Calculated properties

DFT (LDA) predicts that orthorhombic NbTiSi₂ [Pmmm] (ε_[010] = -1.5%, uniaxial) (remark: without LO-TO splitting) has a highest-frequency Γ mode without LO–TO splitting of 410 cm⁻¹. SevenNet-0 (machine-learned potential) predicts that tetragonal Sn₂Ba₃O₇ [I4/mmm] (remark: without LO-TO splitting) has a highest-frequency Γ mode without LO–TO splitting of 599 cm⁻¹. DFT-PBE predicts that wurtzite InSb [P63mc] (-0.8% biaxial strain in the (0001) plane) (remark: without LO-TO splitting) has a highest-frequency Γ mode without LO–TO splitting of 169 cm⁻¹. In the lab, unstrained InSb (zincblende, F-43m) shows a highest zone-centre phonon of 179.6 cm⁻¹ (300 K, polarized micro-Raman). PET-OMat-S (machine-learned potential) gives orthorhombic PdSr₂O₃ [Immm] (biaxial ε_∥ = +1.2%, (001) plane) (remark: without LO-TO splitting) a highest-frequency Γ mode without LO–TO splitting of 542 cm⁻¹. MACE-MPA-0 (machine-learned potential) gives tetragonal FePbO₂ [P4/mmm] (remark: doubtful: it relaxed to a cell whose proportions differ from the given one's by over 8%; without LO-TO splitting) a highest-frequency Γ mode without LO–TO splitting of 414 cm⁻¹. DFT (r2SCAN) gives orthorhombic TiGeO₄ [Cmmm] (remark: without LO-TO splitting) a highest-frequency Γ mode without LO–TO splitting of 826 cm⁻¹. PET-MAD-S 1.6 (machine-learned potential) predicts that tetragonal MgGeSn₂N₄ [I-4] (remark: without LO-TO splitting) has a highest-frequency Γ mode without LO–TO splitting of 682 cm⁻¹. PET-OMat-S (machine-learned potential) gives rhombohedral Zr₃N₂ [R3m] (remark: without LO-TO splitting) a highest-frequency Γ mode without LO–TO splitting of 478 cm⁻¹. GFN1-xTB (tight binding) gives zinc blende SnGe (pressurized to 4.5 GPa) (remark: without LO-TO splitting) a highest-frequency Γ mode without LO–TO splitting of 253 cm⁻¹. DFT-PBEsol gives B20 ruthenium monosilicide (remark: without LO-TO splitting) a highest-frequency Γ mode without LO–TO splitting of 447 cm⁻¹. DFT (LDA) predicts that cubic Al₄P₃N [P-43m] (remark: without LO-TO splitting) has a highest-frequency Γ mode without LO–TO splitting of 531 cm⁻¹. SevenNet-l3i5 (machine-learned potential) gives monoclinic NiCu₂Co [Cm] (remark: without LO-TO splitting) a highest-frequency Γ mode without LO–TO splitting of 294 cm⁻¹. PET-OMat-S (machine-learned potential) predicts that monoclinic Pt₇TiSi₅Ge₃ [Pm] (remark: without LO-TO splitting) has a highest-frequency Γ mode without LO–TO splitting of 380 cm⁻¹. DFT-PBEsol gives orthorhombic calcium diiodide [Pnnm] (ε_[010] = -0.8%, uniaxial) (remark: without LO-TO splitting) a highest-frequency Γ mode without LO–TO splitting of 194 cm⁻¹. DFT-PBEsol predicts that ZrWC2 [P-6m2] (-1% biaxial strain in the (0001) plane) (remark: without LO-TO splitting) has a highest-frequency Γ mode without LO–TO splitting of 708 cm⁻¹. PET-MAD-S 1.6+D3(BJ) (machine-learned potential) gives rhombohedral YInN₂ [R3m] (remark: without LO-TO splitting) a highest-frequency Γ mode without LO–TO splitting of 571 cm⁻¹. MACE-MPA-0 (machine-learned potential) predicts that BaNiO3-type barium zirconium selenide (pressurized to 2 GPa) (remark: without LO-TO splitting) has a highest-frequency Γ mode without LO–TO splitting of 247 cm⁻¹. revPBE+D3(BJ) gives trigonal LiBSe₂ [P3m1] (biaxially strained by +3% in the (0001) plane, cell otherwise fixed) (remark: without LO-TO splitting) a highest-frequency Γ mode without LO–TO splitting of 761 cm⁻¹. DFT-PBEsol gives trigonal Zn₂Hg₂S₃Se [P3m1] (remark: without LO-TO splitting) a highest-frequency Γ mode without LO–TO splitting of 328 cm⁻¹. Stillinger-Weber (force field) gives Hg2SeTe [P-4m2] (remark: without LO-TO splitting) a highest-frequency Γ mode without LO–TO splitting of 205 cm⁻¹. MACE-MPA-0+D3(BJ) (machine-learned potential) predicts that trigonal HfSSe [P3m1] (biaxial ε_∥ = -1%, (0001) plane) (remark: without LO-TO splitting) has a highest-frequency Γ mode without LO–TO splitting of 315 cm⁻¹. DFT-PBEsol gives orthorhombic GeSi₁₁ [Pmm2] (+3% [010] uniaxial strain, lateral dimensions fixed) (remark: without LO-TO splitting) a highest-frequency Γ mode without LO–TO splitting of 495 cm⁻¹. SevenNet-l3i5 (machine-learned potential) predicts that hexagonal Pd₄GePb [P-6m2] (remark: without LO-TO splitting) has a highest-frequency Γ mode without LO–TO splitting of 192 cm⁻¹. DFT-PBE gives rhombohedral BiLiS₃ [R-3c] (remark: without LO-TO splitting) a highest-frequency Γ mode without LO–TO splitting of 379 cm⁻¹.